First-principles data

Calculations on ordered Hf$_{0.5}$Zr$_{0.5}$O$_{2}$ (P2$_{1}$) with PBEsol yield a mean atomic volume of 11 Å3/atom.
Calculations on ordered TaAs$_{0.5}$P$_{0.5}$ (Pc) with r²SCAN+D3(BJ) yield a mean atomic volume of 16 Å3/atom.
With AM05, we obtain for PbGeO$_{4}$ (Pmn2$_{1}$) a mean atomic volume of 12 Å3/atom.
With PBE+D3, we obtain for Sr$_{2}$CaF$_{6}$ (P-3m1) a mean atomic volume of 16 Å3/atom.
With PET-OMat-S (machine-learned potential), we obtain for Co$_{3}$Fe$_{2}$Ni (Pmm2) a mean atomic volume of 11 Å3/atom.
Calculations on AlGaAsN (Pmm2) with PBEsol yield a mean atomic volume of 16 Å3/atom.
As measured, MoTe2 (P63/mmc) has a volume of 24.96 Å³/atom (diffraction). With PBE+D3(BJ), we obtain for molybdenum ditelluride (MoTe$_{2}$) (P2$_{1}$/m) a mean atomic volume of 24 Å3/atom.
Experimentally, Li2CaGeO4 (I-42m) has a volume of 10.89 Å³/atom (diffraction). With MACE-MPA-0 (machine-learned potential), we obtain for Li2CaGeO4 (I-42m) a mean atomic volume of 11 Å3/atom.